{"compound": "SnTiO3", "space_group": "P21/m", "system": "on the lattice of PbTiO3", "method": "HSE", "calculated band gap [eV]": 3.16, "expt.": "unstrained SnTiO3 (R-3): band gap 1.82 eV (powder, diffuse reflectance)"}
{"compound": "stannite-type CZTSe", "system": "+2% (110) biaxial strain", "method": "GAM", "calculated band gap [eV]": 0.00, "expt.": "unstrained Cu2ZnSnSe4 (kesterite, I-4): band gap 1.0 eV (approximate value)"}
{"compound": "H", "space_group": "I4/mmm", "system": "at 1 GPa", "method": "HSE06+D3", "remark": "doubtful: two programs disagree under rVV10", "calculated band gap [eV]": 9.94, "expt.": "H2 (solid, P63/mmc) at ambient pressure: optical gap 11.1 eV (solid hydrogen, absorption edge, approximate)"}
{"compound": "Zn7S3SeTe3", "space_group": "R3m", "method": "SG4", "calculated band gap [eV]": 0.29}